First-principles data

Crystal, Symmetry, System, Method, Remark, Room-temperature resistivity [μΩ-cm], measured
Hf2TiNi, P4mm, -, GGA-PBEsol, -, 55.7, -
ZrTaSi, P-62m, on the lattice of ZrMoSi, GGA-PBEsol, doubtful, 296.9, -
ZrVCu2Ge4, P4mm, on the lattice of NbVCu2Ge4, r²SCAN, -, 28.1, -
Ti2WAl3, Cmmm, -, r²SCAN, -, 22.8, -
Ba3Sr, I4/mmm, -, GGA-PBEsol, -, 76.3, -
Cu3Al5, Cmm2, -, GGA-PBEsol, -, 5.8, -
La2CuSiAl6, P4mm, -, r²SCAN, -, 54.4, -
CaPtN, P4/mmm, -, GGA-PBEsol, -, 4.2, -
SrAgPdGe2, I-4m2, -, r²SCAN, -, 19.6, -
LaAl2B2, P-3m1, on the lattice of LaAl2C2, r²SCAN, -, 16.7, -
ZrNiP, P-6m2, -, r²SCAN, -, 43.4, -
BaCuGe, P-6m2, -, GGA-PBEsol, -, 43.0, -
MgPdZn2, P4/mmm, -, GGA-PBEsol, -, 6.5, -
Co2HfSi2, I4/mmm, -1.5% biaxial strain in the (100) plane, GGA-PBEsol, -, 12.8, -
SrTaIr2Al, I-4m2, -, GGA-PBEsol, -, 43.4, -
Y2ScZrP4, P2/m, -, GGA-PBEsol, -, 16.1, -
hexagonal MgB2, -, -, GGA-PBEsol, -, 5.7, "resistivity 9.6 μΩ cm (polycrystal, 300 K)"
Zr2PdN, R-3m, on the lattice of Ti2PdN, GGA-PBEsol, -, 21.8, -
AuPd, I4_1/amd, on the lattice of PtPd, r²SCAN, -, 3.1, "unstrained AuPd (alloy, Fm-3m): resistivity 23.53 μΩ cm (293 K, recommended value from a critical evaluation of measurements)"
NbGa3, I4/mmm, "+1.6% uniaxial strain along [001], other dimensions held", GGA-PBEsol, -, 25.8, -
TiIrCu4, F-43m, -, r²SCAN, -, 46.1, -
1T-SiTe2, P-3m1, -, GGA-PBEsol, -, 64.7, -
MoB2, Pmmn, -, GGA-PBEsol, -, 12.7, "MoB2 (hexagonal, P6/mmm): resistivity 45 μΩ cm"
VTa3, P4/mmm, on the lattice of VW3, GGA-PBEsol, -, 12.7, -
Ti6PtAu, Pm-3, on the lattice of Ti6PtIn, GGA-PBEsol, -, 55.0, -
NiPd4Al5, P4/mmm, on the lattice of NiCu4Al5, r²SCAN, -, 6.0, -
PdCuZn4, C2/m, -, r²SCAN, -, 6.7, -
Hf2Zr2Al3, P6/mmm, -, r²SCAN, -, 25.7, -
ZrZnGe2, P4/nmm, -, r²SCAN, -, 26.0, -
Mg2RuCd, Imm2, -, GGA-PBEsol, -, 17.8, -
CaAgGa3, I-4m2, -, r²SCAN, -, 15.8, -
BaCaAu2Ag2, P-3m1, -, r²SCAN, -, 16.2, -